Calculations on rock-salt ZrN with PBE+D3 yield a lattice constant a of 4.559 Å. Experimentally, ZrN (Fm-3m) has a = 4.567 Å (NaCl type).
With PET-OMATPES (a learned potential that was trained on r²SCAN), at its own relaxed structure and not DFT's, we obtain for ZrCl₄ [P2/c, #13] an E_form of -2.09 eV/atom. As measured, it has a formation enthalpy of -980.5 kJ/mol (single crystal, 298 K).
With PET-MAD (a learned potential that was trained on r²SCAN), at its own relaxed structure and not DFT's, we obtain for rock-salt CaS an E_form of -2.46 eV/atom. In experiments on it, the formation enthalpy is -480 kJ/mol, or -2.5 eV/atom (298 K).
With vdW-DF3-opt2, we obtain for SiB6 [Pm-3m] (remark: from a calculation that gave no moduli) a second-order elastic constant C11 of 408 GPa, a second-order elastic constant C12 of 24.5 GPa, a second-order elastic constant C13 of 24.5 GPa, a second-order elastic constant C33 of 408 GPa, a second-order elastic constant C44 of -8.4 GPa and a second-order elastic constant C66 of -8.4 GPa.
With DFT (r2SCAN), we obtain for infinite-layer LaNiO₂ a volume per atom of 13.1 Å³/atom.
Calculations on yellow-phase CsSnI3 [Pnma] with PBE0 yield a theoretical band gap of 3.36 eV.
Calculations on CsHoZnTe3 [Cmcm] with DFT (PBE) yield a volume per atom of 37.4 Å³/atom. Measurements on CsHoZnTe3 (Cmcm) find a volume of 35.31 Å³/atom (153 K, diffraction).
Calculations on Ti₅Ge₃ [P6₃/mcm, #193] with r²SCAN+D4 yield a volume per atom of 15.9 Å³/atom. Measurements on Ti5Ge3 (P63/mcm) find a volume of 16.06 Å³/atom (diffraction).